Crystal; Space group; System; Functional; Result; experiment
NiCrO₄; No. 63; -; DFT-LDA; "lattice constant a 5.384 Å; lattice constant b 7.864 Å; lattice constant c 5.933 Å; density 4.619 g/cm³; mean distance to the nearest neighbour 1.693 Å; shortest distance from Ni to its first shell of neighbours 1.871 Å"; a = 5.482, b = 8.237, c = 6.147 Å (diffraction, on the paper's own axes)
SrCo₂P₂; No. 139; -; GGA-PBEsol; "lattice constant a 3.719 Å; lattice constant c 11.45 Å; density 5.609 g/cm³; mean distance to the nearest neighbour 2.377 Å; shortest distance from Co to its first shell of neighbours 2.187 Å; longest distance from Co to its first shell of neighbours 2.187 Å"; a = 3.794, c = 11.61 Å (ThCr2Si2 type)
V₂CrO₃F₆; No. 9; -; PBE+U; "lattice constant a 9.131 Å; lattice constant b 5.251 Å; lattice constant c 13.27 Å; β of the conventional cell 91.20 °"; -
HfTaMoSi6; P2; +2.4% biaxial strain in the (100) plane; GGA-PBEsol; "lattice constant a 4.739 Å; lattice constant b 6.724 Å; lattice constant c 4.888 Å; density 7.698 g/cm³; mean distance to the nearest neighbour 2.602 Å; shortest distance from Hf to its first shell of neighbours 2.682 Å"; -
TiMo₂WTe₈; No. 25; (010) biaxial strain, ε = -1.5%; rev-vdW-DF2; "lattice constant a 3.514 Å; lattice constant b 14.02 Å; lattice constant c 6.128 Å; density 7.948 g/cm³; mean distance to the nearest neighbour 2.731 Å; shortest distance from W to its first shell of neighbours 2.729 Å"; -
alpha-Cr₂O₃; -; -; GGA-PBEsol; "lattice constant a 4.854 Å; lattice constant c 13.74 Å; density 5.399 g/cm³; mean distance to the nearest neighbour 1.942 Å; shortest distance from O to its first shell of neighbours 1.942 Å; longest distance from O to its first shell of neighbours 2.001 Å"; a = 4.95, c = 13.66 Å (corundum (Al2O3 type)), density 5.21 g/cm³ (specific gravity)
MgZnO₂; No. 156; ε_[0001] = -1%, uniaxial; GGA-PBEsol; "lattice constant a 3.273 Å; lattice constant c 15.25 Å; density 4.284 g/cm³; mean distance to the nearest neighbour 1.971 Å; shortest distance from O to its first shell of neighbours 1.960 Å; longest distance from O to its first shell of neighbours 1.989 Å"; -
In2Ga3AlAs6; P1; -1.2% biaxial strain in the (001) plane; r²SCAN; "lattice constant a 4.045 Å; lattice constant b 6.787 Å; lattice constant c 10.72 Å; density 5.259 g/cm³; mean distance to the nearest neighbour 2.462 Å; shortest distance from Ga to its first shell of neighbours 2.426 Å"; -
AuCuHg₂Si₂; No. 22; at 15 GPa; GGA-PBEsol; "lattice constant a 5.121 Å; lattice constant b 8.024 Å; lattice constant c 9.244 Å; density 12.55 g/cm³; mean distance to the nearest neighbour 2.581 Å; shortest distance from Au to its first shell of neighbours 2.560 Å"; -
W4Mo3; Fmm2; -1.5% biaxial strain in the (001) plane; GGA-PBEsol; "lattice constant a 3.098 Å; lattice constant b 4.384 Å; lattice constant c 31.56 Å; density 15.86 g/cm³; mean distance to the nearest neighbour 2.684 Å; shortest distance from Mo to its first shell of neighbours 2.684 Å"; -
BiSeI; Pnma; +0.8% uniaxial strain along [010]; PBE+D3(BJ); "lattice constant a 8.651 Å; lattice constant b 4.242 Å; lattice constant c 10.46 Å; density 7.178 g/cm³; mean distance to the nearest neighbour 2.916 Å; shortest distance from Bi to its first shell of neighbours 2.751 Å"; "BiSeI (Pnma): a = 8.707, b = 4.22, c = 10.584 Å (on the paper's own axes); unstrained BiSeI (Pnma): density 7.16 g/cm³ (298 K, X-ray)"
NbW₃S₈; No. 25; -; r2SCAN+D3(BJ); "lattice constant a 3.211 Å; lattice constant b 12.25 Å; lattice constant c 5.567 Å; density 6.834 g/cm³; mean distance to the nearest neighbour 2.411 Å; shortest distance from S to its first shell of neighbours 2.399 Å"; -
Mn₃CoSi₄; No. 146; ε_[0001] = -1%, uniaxial; GGA-PBE; "lattice constant a 6.375 Å; lattice constant c 7.676 Å; density 6.197 g/cm³; mean distance to the nearest neighbour 2.279 Å; shortest distance from Co to its first shell of neighbours 2.250 Å; longest distance from Co to its first shell of neighbours 2.768 Å"; -
Cs4HfSnCl12; R-3m; -3% biaxial strain in the (10-10) plane; GGA-PBEsol; "lattice constant a 7.390 Å; lattice constant c 34.72 Å; density 3.914 g/cm³; mean distance to the nearest neighbour 2.688 Å; shortest distance from Sn to its first shell of neighbours 2.443 Å; longest distance from Sn to its first shell of neighbours 2.456 Å"; -
PrDy₂CrS₆; No. 36; -; GGA-PBE; "lattice constant a 10.71 Å; lattice constant b 13.35 Å; lattice constant c 6.643 Å"; -
NiAs-type MoN; -; -; GGA-PBEsol; "lattice constant a 2.833 Å; lattice constant c 5.639 Å; density 9.317 g/cm³; mean distance to the nearest neighbour 2.159 Å; shortest distance from N to its first shell of neighbours 2.159 Å; longest distance from N to its first shell of neighbours 2.159 Å"; MoN (phase not stated): density 9180 kg/m³
WTiO₄; No. 12; (001) biaxial strain, ε = -0.5%; GGA-PBE; "lattice constant a 9.878 Å; lattice constant b 3.802 Å; lattice constant c 7.961 Å; density 6.960 g/cm³; mean distance to the nearest neighbour 1.960 Å; shortest distance from Ti to its first shell of neighbours 1.928 Å"; -
Ta₂O₅; No. 65; ε_[001] = +1.5%, uniaxial; GGA-PBE; "lattice constant a 3.852 Å; lattice constant b 13.11 Å; lattice constant c 3.935 Å; density 7.384 g/cm³; mean distance to the nearest neighbour 1.949 Å; shortest distance from O to its first shell of neighbours 1.906 Å"; unstrained Ta2O5 (rhombic): density 8.2 g/cm³
In3Al2As2Sb3; R3m; +2% biaxial strain in the (0001) plane; GGA-PBE; "lattice constant a 4.533 Å; lattice constant c 53.96 Å; density 4.741 g/cm³; mean distance to the nearest neighbour 2.683 Å; shortest distance from Al to its first shell of neighbours 2.480 Å; longest distance from Al to its first shell of neighbours 2.747 Å"; -
V₄Bi₂O₉; No. 55; -; PBE+U; "lattice constant a 8.200 Å; lattice constant b 8.578 Å; lattice constant c 6.198 Å"; -
Cu₂InGaSe₄; No. 121; -; GGA-PBE; "lattice constant a 5.787 Å; lattice constant c 11.50 Å; density 5.412 g/cm³; mean distance to the nearest neighbour 2.471 Å; shortest distance from In to its first shell of neighbours 2.652 Å; longest distance from In to its first shell of neighbours 2.652 Å"; -
Ni₂Au₂In₃Sn₃; No. 156; -; GGA-PBEsol; "lattice constant a 4.266 Å; lattice constant c 13.00 Å; density 9.820 g/cm³; mean distance to the nearest neighbour 2.630 Å; shortest distance from Au to its first shell of neighbours 2.598 Å; longest distance from Au to its first shell of neighbours 3.027 Å"; -
W₃MoS₄Se₄; No. 6; ε_[010] = -0.75%, uniaxial; PBE+D3(BJ); "lattice constant a 5.571 Å; lattice constant b 3.192 Å; lattice constant c 12.51 Å; density 8.150 g/cm³; mean distance to the nearest neighbour 2.445 Å; shortest distance from Se to its first shell of neighbours 2.522 Å"; -
La₂CuO₄; No. 64; -; GGA-PBE; "lattice constant a 5.339 Å; lattice constant b 13.13 Å; lattice constant c 5.594 Å; density 6.867 g/cm³; mean distance to the nearest neighbour 2.158 Å"; a = 3.807, c = 13.17 Å (distorted K2NiF4 type, pseudo-tetragonal cell, on the paper's own axes), density 7.03 g/cm³ (single crystal, annealed in N2)